Simulation summary

1. Hg3SSeTe (P3m1), lattice fixed to that of Cd3SSeTe: PBE (remark: doubtful) elastic modulus C13 33.59 GPa, elastic modulus C33 75.87 GPa, elastic modulus C44 10.81 GPa
2. K2TaNbO6 (R3m): PET-OMAD-S (machine-learned potential) atomic volume 13 Å^3/atom
3. Zn2NBr, sheet, +1% biaxial strain in its plane: LDA lowest optical-branch frequency at the BZ center (negative for an imaginary mode) 74.27 cm^-1
4. ordered CaZr0.5Ti0.5O3 (P4/mmm), lattice fixed to that of Pb2ZrTiO6: MACE-MPA-0 (machine-learned potential) compression modulus 136 GPa
5. BaCd2P2 (P-3m1): PBEsol (remark: doubtful) electron band mass 0.08 m_e
6. molybdenum (Mo) (Fm-3m): PET-MAD-S 1.6 (machine-learned potential) atomic volume 16 Å^3/atom; vs measured: Mo (Im-3m): volume = 15.57 Å³/atom (diffraction)
7. rock-salt RbCl (Fm-3m): HSE06 theoretical smallest valence-to-conduction band gap at the same k-point 6.059 eV; vs measured: band gap = 8.5 eV (NaCl structure)
8. SnGeSi6 (R3m): PBEsol atomic volume 22 Å^3/atom